Simulation summary

BaSrTi2O6 (space group R3m) was studied in rigid-ion Morse (force field) (remark: doubtful), where its volume equals 12.5 Å3/atom.
Measurements on unstrained ScAlO3 (Pnma) find a volume of 9.30 Å³/atom (293 K, diffraction). Within rigid-ion Morse (force field), ScAlO3 (space group R32) (+1.5% biaxial strain in the (11-20) plane) is found to have a volume of 10.3 Å3/atom.
Experimentally, BaO2 (I4/mmm) has a volume of 16.52 Å³/atom (diffraction). Within GGA-PBE, barium dioxide (BaO₂) (space group No. 62) (remark: doubtful: this method may have relaxed the cell to another structure than the given one) is found to have a volume of 18.1 Å3/atom.
Within GGA-PBEsol, Ag₃Au₃GaSb (space group No. 160) is found to have a volume of 18.1 Å3/atom.
Ba2ScNbO6 (space group P4/mmm) was studied in GGA-PBE, where its volume equals 14.3 Å3/atom.
Within GFN1-xTB (tight binding), ZrWMo₂S₈ (space group No. 25) (uniaxial strain ε = -1% along [100]) (remark: doubtful: it relaxed to a cell whose proportions differ from the given one's by over 8%) is found to have a volume of 18.3 Å3/atom.
Within PET-OMat-S (machine-learned potential), MoZrS4 (space group Cmmm) is found to have a volume of 21.2 Å3/atom.
InAlSb₂ (space group No. 115) (pressure: 2 GPa) was studied in DFT-LDA, where its volume equals 29.8 Å3/atom.
In the lab, ZnS (F-43m) shows a volume of 19.09 Å³/atom (diffraction). zinc-blende ZnS was studied in GGA-PBEsol, where its volume equals 19.2 Å3/atom.
TiNb₃C₂N₂ (space group No. 156) ((0001) biaxial strain, ε = +1%) was studied in GGA-PBE, where its volume equals 11.2 Å3/atom.
Within GGA-PBEsol, ZrPtNi2Si4 (space group Pm) (at 16 GPa) is found to have a volume of 12.8 Å3/atom.
Within r²SCAN, Ag2PdSn (space group Pm) (-0.5% biaxial strain in the (100) plane) is found to have a volume of 17.7 Å3/atom.
Within WC, zinc silicon nitride (ZnSiN₂) (space group No. 156) (uniaxial strain ε = +1% along [0001]) is found to have a volume of 10.5 Å3/atom.
Within rev-vdW-DF2, In₂AlSb₃ (space group No. 119) ((001) biaxial strain, ε = +1%) is found to have a volume of 34.6 Å3/atom.
Within MACE-MPA-0 (machine-learned potential), Au₁₀SnBi (space group No. 5) (uniaxial strain ε = -0.8% along [100]) is found to have a volume of 19.5 Å3/atom.
Sr₂HfFeO₆ (space group No. 123) was studied in GGA-PBEsol, where its volume equals 12.2 Å3/atom.